First-principles data

compound	symmetry	system	functional	remark	result	lab value
Mn2FeGe	F-43m	-	PBEsol	doubtful	crystallographic density D_x 8.844 g/cc; mean nearest-neighbour (NN) spacing 2.440 angstrom; lattice parameter along the a axis 5.636 angstrom; average distance from Fe to its 8 nearest neighbors 2.440 angstrom	-
monoclinic La2TeSO2	C2/m	4/4 SL	r2SCAN	doubtful	hole effective mass m_h* harmonically averaged over directions 0.356 m_0	-
linzhiite (FeSi2)	-	-	HSE06	doubtful: it includes the strain energy of another functional's geometry	E_f 0.0 eV atom⁻¹	formation enthalpy -77.8 kJ/mol (tetragonal)
trigonal SrCaMgH6	P3m1	1/1 SL	HSE06	-	hole effective mass m_h* harmonically averaged over directions 0.470 m_0	-
monoclinic Ba3Ca3S5	Cm	1/1 SL	SCAN+rVV10	doubtful: it includes the strain energy of another functional's geometry	E_f -2.2 eV atom⁻¹	-
LuScNAs	P21/m	2 + 2 superlattice	r2SCAN	-	crystallographic density D_x 7.725 g/cc; mean nearest-neighbour (NN) spacing 2.464 angstrom; lattice parameter along the a axis 7.343 angstrom; b 3.539 angstrom; cell parameter along the c axis 10.23 angstrom; β angle of the conventional unit cell 92.75 °	-
hexagonal SrNiS3	P6_3/mmc	-	r2SCAN+rVV10	-	average volume per atom 20 Å3/atom	-
trigonal SnPbMg2Se2Te2	P3m1	1/1 SL	HSE06	-	average electron effective mass 0.34 m_0	-
tetragonal TaSi2	I4/mmm	-	MACE-MPA-0 (machine-learned potential)	-	average volume per atom 15 Å3/atom	TaSi2 (P6422): volume 14.47 Å³/atom (diffraction)
WRh2Ni	Amm2	-	PBEsol	-	average volume per atom 13 Å3/atom	-
orthorhombic Al2Se3	Imm2	-	r2SCAN	-	E_f -1.0 eV atom⁻¹	Al2Se3 (Cc): formation enthalpy -566.8 kJ/mol, or -1.175 eV/atom (powder, 298 K, tabulated standard enthalpy of formation)
tetragonal Ba4GeP	P4/mmm	-	r2SCAN	-	E_f -0.8 eV atom⁻¹	-
tetragonal Zr2PtCo3Ge4	P-4m2	-	r2SCAN	-	E_f -0.5 eV atom⁻¹	-
orthorhombic BaCaPb	Pnma	-	PBEsol	doubtful: the gap is so narrow that the bands may be inverted	average electron effective mass 0.12 m_0	-
hexagonal TiZnGa	P6_3/mmc	-	r2SCAN	-	average volume per atom 15 Å3/atom	-
triclinic Ba4Sb2Sn2AsP	P-1	2/2 SL	optPBE-vdW	-	E_f -0.9 eV atom⁻¹	-